When rhombohedral diantimony tritelluride (on the r2SCAN+rVV10 structure) is calculated with G₀W₀@PBE, the calculated least direct gap is 0.39 eV.
Experiment gives Mg2Ge (Fm-3m) a smallest direct gap of 1.64 eV. When antifluorite dimagnesium germanide (Fm-3m) (on the r2SCAN structure) is calculated with QSGW with the vertex, the calculated least direct gap is 1.82 eV.
As measured, Na2Ti3O7 (P21/m) has a formation enthalpy of -3489.5 kJ/mol (298 K). When Na2Ti3O7 (disodium trititanate) (P21/m) is calculated with revPBE, the formation energy is -2.63 eV/atom.
We ran r²SCAN-L on cubic strontium dichloride (remark: without LO-TO splitting) and found that its highest zone-center phonon frequency is 183 cm-1.
Experiment gives KF (Fm-3m) a highest zone-centre phonon of 185.8 cm⁻¹. When KF (potassium fluoride) (Fm-3m) is calculated with r²SCAN0 (remark: without LO-TO splitting), the highest zone-center phonon frequency is 197 cm-1.
As measured, Bi2Te3 (R-3m) has a smallest direct gap of 0.18 eV. When rhombohedral Bi2Te3 (R-3m) is calculated with rev-vdW-DF2, the calculated least direct gap is 0.31 eV.
When CuAl2-type dimanganese boride is calculated with r²SCAN+rVV10, the spin moment of Mn is 2.58 μB and the spin moment of B is 0.01 μB.
We ran B3LYP on chalcopyrite cadmium silicon diarsenide and found that its static dielectric constant is 13.8.
When CsGdHgSe3 (Cmcm) is calculated with BLYP (remark: in its own antiferromagnetic order), the net magnetic moment is 0.00 μB/atom.
When ScIr (Pm-3m) is measured, a = 3.205 Å (CsCl type). We ran rev-vdW-DF2 on B2 ScIr (Pm-3m) and found that its lattice constant a is 3.208 Å.
We ran r²SCAN0 on orthorhombic samarium monoaluminate (remark: 4f levels left out) and found that its calculated band gap is 7.31 eV.
Experimentally, CoI2 (P-3m1) has a = 3.96 Å. We ran r²SCAN+U+rVV10 on α-cobaltous iodide and found that its lattice constant a is 4.039 Å and its lattice constant c is 6.642 Å.
When Cd2Re2O7 (Fd-3m) is calculated with vdW-DF2, the spin moment of Re is 0.24 μB.
Experimentally, LaFeO3 (Pnma) has a = 3.92 Å (perovskite, on the paper's own axes). We ran HSEsol on lanthanum iron oxide perovskite (Pnma) and found that its lattice constant a is 5.527 Å, its lattice constant b is 7.775 Å and its lattice constant c is 5.493 Å.
We ran rev-vdW-DF2 on CsHoZnTe3 (Cmcm) and found that its formation energy is -1.10 eV/atom.
We ran HSE06+D3 on huanzalaite (magnesium wolframate) and found that its isotropic shear modulus is 73.5 GPa, its isotropic Young's modulus is 191 GPa, its isotropic Poisson's ratio is 0.298, its elastic constant C11 is 245 GPa, its elastic constant C12 is 108 GPa and its elastic constant C13 is 109 GPa.
Experimentally, Bi4Si3O12 (I-43d) has a volume of 14.32 Å³/atom (diffraction). We ran r²SCAN+rVV10 on Bi4Si3O12 (I-43d) and found that its volume is 14.1 Å³/atom.
When η-TiNi3 (P63/mmc) is calculated with r²SCAN+D4, the elastic constant C33 is 410 GPa, the elastic constant C44 is 94.6 GPa and the elastic constant C66 is 114 GPa.
When Na2Ti2Sb2O (I4/mmm) is calculated with LAK, the spin moment of Ti is 0.57 μB.
As measured, GaN (P63mc) has a volume of 11.52 Å³/atom (diffraction). We ran BLYP on wurtzite gallium mononitride and found that its volume is 12.1 Å³/atom.
When Co2TiAl (Fm-3m) is measured, a = 5.847 Å. When Heusler Co2TiAl is calculated with DFT-r2SCAN, the lattice constant a is 5.817 Å.
As measured, AgGaSe2 (I-42d) has a = 5.992, c = 10.883 Å (diffraction). We ran DFT-PBEsol on chalcopyrite silver selenogallate and found that its lattice constant a is 5.919 Å and its lattice constant c is 11.093 Å.
In the lab, LiN3 (C2/m) shows a bulk modulus of 19.1 GPa (equation of state). We ran r²SCANh, Reuss's bound, as under hydrostatic pressure on LiN3 (lithium azide) (C2/m) and found that its bulk modulus is 35 GPa.
Experimentally, CdSnP2 (I-42d) has a band gap of 1.16 eV (chalcopyrite, 300 K, direct, undoped). When chalcopyrite cadmium tin diphosphide (I-42d) is calculated with r²SCAN0, the calculated least direct gap is 2.08 eV.
We ran HSE06+D3 on alpha-calcium tetraborate and found that its calculated band gap is 7.68 eV.
As measured, HoFeO3 (Pnma) has a volume of 11.22 Å³/atom (diffraction). When holmium ferrite perovskite is calculated with B3LYP, the volume is 11.4 Å³/atom.
As measured, AgAlS2 (I-42d) has a band gap of 3.13 eV (single crystal, room-temperature gap). We ran G₀W₀@HSE06 on chalcopyrite silver thioaluminate (on the r2SCAN structure) and found that its calculated band gap is 3.72 eV.
When type-II clathrate Na3Si17 is calculated with r²SCAN+D4, the formation energy is -0.01 eV/atom.
As measured, Bi (R-3m) has a bulk modulus of 32.7 GPa (trigonal, single crystal, 295 K, Reuss value from single-crystal elastic constants). When rhombohedral elemental bismuth (R-3m) is calculated with PBE, Reuss's bound, as under hydrostatic pressure, the bulk modulus is 26 GPa.
We ran DFT-r2SCAN on Heusler Rh2CuSn (Fm-3m) and found that its formation energy is -0.36 eV/atom.
When LuRh2 (Fd-3m) is measured, a = 7.416 Å (diffraction). We ran PBE0 on C15 LuRh2 and found that its lattice constant a is 7.410 Å.
We ran SCAN on BaLa2In2S7 (Pbam) and found that its volume is 24.8 Å³/atom.